Simulation summary

According to PET-OMAD-S (machine-learned potential), trigonal ordered Sn<sub>0.25</sub>Si<sub>0.75</sub> in P3m1 (-1.6% (0001) biaxial strain) has a volume of 22.7 Å³ per atom. According to AM05, monoclinic ordered Ge<sub>0.25</sub>Si<sub>0.75</sub>O<sub>2</sub> in C2 (under uniaxial strain of +2.4% in the [010] direction) has a volume of 13.8 Å³ per atom. At the DFT (PBEsol) level, monoclinic ordered Pt<sub>2</sub>Ge<sub>0.5</sub>Si<sub>0.5</sub> in C2/m shows a volume of 15.8 Å³ per atom. At the DFT (PBE) level, ScZr3Si4 in Imm2 shows a volume of 17.7 Å³ per atom. At the DFT (PBEsol) level, hexagonal As4 C1 La4 Ti1 in P-6m2 (external pressure of 4 GPa) shows a volume of 29.1 Å³ per atom. At the DFT (PBEsol) level, rhombohedral Co1 Ni1 Pt2 Si2 in R3m shows a volume of 14.1 Å³ per atom. According to GFN1-xTB (tight binding), brookite (TiO<sub>2</sub>) (+1.6% (010) biaxial strain) has a volume of 9.8 Å³ per atom. Experiment gives unstrained TiO2 (Pbca) a volume of 10.72 Å³/atom (diffraction). According to r2SCAN meta-GGA, monoclinic Ge1 O6 Si1 Ti1 in P2 (under uniaxial strain of -2.4% in the [001] direction) has a volume of 16.5 Å³ per atom. According to MACE-MPA-0+D3(BJ) (machine-learned potential), trigonal Bi1 P1 Te2 in P3m1 has a volume of 28.2 Å³ per atom. According to MACE-MPA-0 (machine-learned potential), CaBi2O6 in P42/mnm has a volume of 14.9 Å³ per atom. At the MACE-MPA-0 (machine-learned potential) level, rhombohedral Na1 Nb1 O3 in R3m shows a volume of 13.1 Å³ per atom. Experimentally, Na1 Nb1 O3 (Pbcm) has a volume of 11.88 Å³/atom (diffraction). At the r2SCAN meta-GGA level, antifluorite Li<sub>2</sub>Se (+1% (110) biaxial strain) shows a volume of 18.3 Å³ per atom. Measurements on unstrained Li2Se (Fm-3m) find a volume of 18.05 Å³/atom (diffraction). At the DFT (PBEsol) level, rhombohedral ordered Cd<sub>0.2</sub>Zn<sub>0.8</sub>S in R3m (under uniaxial strain of +2% in the [0001] direction) shows a volume of 20.5 Å³ per atom. At the DFT-LDA level, tetragonal Se2 Si1 in P4<sub>2</sub>/mnm shows a volume of 20.4 Å³ per atom. In experiments on Se2 Si1 (Ibam), the volume is 28.28 Å³/atom (diffraction). According to r2SCAN meta-GGA, cubic Ge1 O4 Ti1 in F-43m (-4.5% (001) biaxial strain) has a volume of 22.4 Å³ per atom. At the DFT (PBEsol) level, monoclinic Nb3 S8 V3 in Pm shows a volume of 17.4 Å³ per atom.